DFT results

| Crystal | Symmetry | System | Method | Remark | Calculated band gap [eV] | experiment |
|---|---|---|---|---|---|---|
| Ti3GaC | P4/mbm | - | HSE | - | 0.00 | - |
| WCr$_{5}$ | C2/m, monoclinic | (110)-oriented surface, 11.0-Å-thick slab | HSE | - | 0.00 | - |
| Au$_{2}$Cu$_{3}$ | Immm, orthorhombic | - | SG4 | - | 0.00 | - |
| V$_{3}$Mo$_{2}$Ru | P4/mmm, tetragonal | (110)-oriented surface, 8.5-Å-thick slab | HSE | - | 0.00 | - |
| CaPdPtGe2 | I-4m2 | (100) surface, 6.4 Å film | HSE | - | 0.00 | - |
| TaW$_{2}$Mo$_{8}$ | C2/m, monoclinic | (110)-oriented surface, 12.4-Å-thick slab | HSE | - | 0.00 | - |
| IrIn2O6 | P42/mnm | (001) surface, 4.9 Å film | GGA-PBEsol | - | 0.00 | - |
| YbZnSn | P6$_{3}$mc, hexagonal | (10$\bar{1}$0)-oriented surface, 15.9-Å-thick slab | SOGGA | 4f levels left out | 0.00 | bulk YbZnSn (P63mc): band gap 0 eV (metallic, no gap) |
| Ru5PdGa6 | Immm | (001) surface, 19.1 Å film | HSE | - | 0.00 | - |
| ScTiSi | P4/nmm, tetragonal | (001)-oriented surface, 21.5-Å-thick slab | r2SCAN+rVV10 | - | 0.00 | - |
| Nb$_{4}$GaC$_{2}$P | P$\bar{6}$m2, hexagonal | (11$\bar{2}$0)-oriented surface, 6.4-Å-thick slab | GGA-PBEsol | - | 0.00 | - |
| ZnBi2F12 | P-1 | - | HISS+SOC | - | 5.20 | - |
| Au4Si | C2221 | (001) surface, 11.7 Å film | HSE12s | - | 0.00 | - |
| LaAu$_{2}$ZnGa | I$\bar{4}$m2, tetragonal | (100)-oriented surface, 8.6-Å-thick slab | HSE | - | 0.00 | - |
| GaAl$_{3}$N$_{2}$P$_{2}$ | P3m1, trigonal | - | HISS | - | 0.47 | - |
| Sr2Zr3O8 | C2/m | (110) surface, 11.2 Å film | LDA | - | 3.80 | - |
| SrBiO$_{3}$ | R$\bar{3}$, rhombohedral | - | OFR2 | - | 0.81 | - |
| Ca$_{2}$LaZn$_{3}$ | P4/mmm, tetragonal | (101)-oriented surface, 10.3-Å-thick slab | HSE | - | 0.00 | - |
| ZrNi5B2 | Immm | - | HSE | - | 0.00 | - |
| Zr$_{2}$TiAl$_{3}$ | P6$_{3}$/mmc, hexagonal | (10$\bar{1}$0)-oriented surface, 4.7-Å-thick slab | HSE | - | 0.00 | - |
| TaNbAgS$_{4}$ | P3m1, trigonal | nanosheet, number of layers: 2 | LDA | - | 0.00 | - |
| IrAuSn$_{4}$ | P4/mmm, tetragonal | - | HSE | - | 0.00 | - |
| CaAg$_{2}$SiSe$_{4}$ | I222, orthorhombic | - | BLYP | - | 0.30 | - |
| RhAg3Zn4 | P4/mmm | (110) surface, 4.3 Å film | HISS | - | 0.00 | - |
| Co$_{2}$PtNi$_{3}$Al$_{6}$ | - | film, in (100) orientation,, ~12 Å slab cut parallel to the {102} planes of the tetragonal parent structure | HSE | - | 0.00 | - |
| Fe$_{2}$ZnAl | I$\bar{4}$m2, tetragonal | (100)-oriented surface, 5.4-Å-thick slab | HSE | - | 0.00 | - |
| FeRuCo$_{8}$Cu$_{6}$ | Fmmm, orthorhombic | - | GGA-PBEsol | - | 0.00 | - |
| Ni4Cu2Ag2InSn3 | Imm2 | - | SG4 | - | 0.00 | - |
| Mn$_{3}$Co$_{5}$Ni$_{2}$ | P4/mmm, tetragonal | (110)-oriented surface, 6.9-Å-thick slab | LDA | not the ground state | 0.00 | - |
| YSeF | P63/mmc | (10-10) surface, 3.5 Å film | HSE | - | 3.03 | - |
| Fe$_{2}$Sb$_{3}$ | R$\bar{3}$c, rhombohedral | (10$\bar{1}$1)-oriented surface, 7.8-Å-thick slab | GGA-PBEsol | - | 0.00 | - |
| K$_{2}$HfH$_{6}$ | P$\bar{6}$2m, hexagonal | - | rSCAN | - | 4.21 | - |